calcite-type cadmium(II) carbonate by GGA-PBEsol => isotropic modulus of rigidity 34.6 GPa, isotropic modulus of elasticity E 93.3 GPa, polycrystalline Poisson's ratio ν 0.348, C11 187 GPa, C12 98.6 GPa, C13 78.1 GPa
fluorite cadmium difluoride by RPBE => isotropic modulus of rigidity 20.9 GPa, isotropic modulus of elasticity E 57.6 GPa, polycrystalline Poisson's ratio ν 0.378, C11 146 GPa, C12 45.2 GPa, C13 45.2 GPa; vs measured: shear modulus 33 GPa, Poisson's ratio 0.358 (fluorite, 295 K, Hill average of single-crystal constants, ultrasonic pulse), C11 182.7 GPa (fluorite, single crystal, 300 K, ultrasonic), C12 67 GPa (cubic)
caesium silver bismuth bromide double perovskite by r²SCAN => isotropic modulus of rigidity 9.53 GPa, isotropic modulus of elasticity E 25.3 GPa, polycrystalline Poisson's ratio ν 0.329, C11 41.3 GPa, C12 16.5 GPa, C13 16.5 GPa; vs measured: Young's modulus 22.6 GPa, C11 40.2 GPa (single crystal, 293 K, Brillouin light scattering), C12 17.6 GPa (by inelastic x-ray scattering, on a single crystal)
YbAgGe in P-62m by rVV10 => isotropic modulus of rigidity 28.9 GPa, isotropic modulus of elasticity E 75.8 GPa, polycrystalline Poisson's ratio ν 0.312, C11 97.0 GPa, C12 44.0 GPa, C13 58.1 GPa; vs measured: C11 61.8 GPa (ZrNiAl type, single crystal, 4.2 K, ultrasonic phase comparison)
monoclinic indium orthoniobate by revTPSS => isotropic modulus of rigidity 62.6 GPa, isotropic modulus of elasticity E 167 GPa, polycrystalline Poisson's ratio ν 0.335, C11 250 GPa, C12 143 GPa, C13 143 GPa
YbTe in Fm-3m by optB86b-vdW => isotropic modulus of rigidity 30.2 GPa, isotropic modulus of elasticity E 73.7 GPa, polycrystalline Poisson's ratio ν 0.219, C11 118 GPa, C12 6.6 GPa, C13 6.6 GPa
Ta4AlC3 MAX phase by rev-vdW-DF2 => isotropic modulus of rigidity 154 GPa, isotropic modulus of elasticity E 382 GPa, polycrystalline Poisson's ratio ν 0.237, C11 450 GPa, C12 152 GPa, C13 150 GPa; vs measured: shear modulus 132 GPa (β, 413 MAX phase), Young's modulus 324 GPa (β, 413 MAX phase), Poisson's ratio 0.23 (β)
strontium dinitrate (Sr(NO3)2) in Pa-3 by HSEsol => isotropic modulus of rigidity 13.4 GPa, isotropic modulus of elasticity E 35.8 GPa, polycrystalline Poisson's ratio ν 0.334, C11 47.2 GPa, C12 30.4 GPa, C13 30.4 GPa; vs measured: shear modulus 11.5 GPa (293 K, Hill average of single-crystal elastic constants), Young's modulus 30.9 GPa (293 K, Hill average of single-crystal elastic constants), Poisson's ratio 0.347 (293 K, Hill average of single-crystal elastic constants), C11 42.55 GPa (293 K, ultrasonic), C12 29.21 GPa (cubic, single crystal, 293 K)